According to r2SCAN, orthorhombic Fe<sub>2</sub>ZrSi<sub>2</sub> (No. 57) has a mean atomic volume of 13.5 Å³ per atom.
At the r2SCAN level, ThZr2Fe9 (R-3m) shows a mean atomic volume of 15.0 Å³ per atom.
According to r2SCAN, monoclinic VSc<sub>23</sub>Y<sub>8</sub>O<sub>48</sub> (No. 3) has a mean atomic volume of 12.6 Å³ per atom.
At the r²SCAN+rVV10 level, Ag2GaAlSe4 (I-4) shows a mean atomic volume of 24.4 Å³ per atom.
According to r²SCAN+rVV10, monoclinic NiGeSb (No. 14) has a mean atomic volume of 17.8 Å³ per atom.
According to r²SCAN+rVV10, monoclinic V<sub>2</sub>ZrSe<sub>4</sub> (No. 8) has a mean atomic volume of 20.8 Å³ per atom.
At the r2SCAN level, cubic rubidium calcium hydride (No. 221) shows a mean atomic volume of 18.4 Å³ per atom. Experimentally, RbCaH3 (Pm-3m) has a volume of 18.80 Å³/atom (diffraction).
According to HSE06, orthorhombic rubidium stannate (No. 63) has a mean atomic volume of 19.3 Å³ per atom.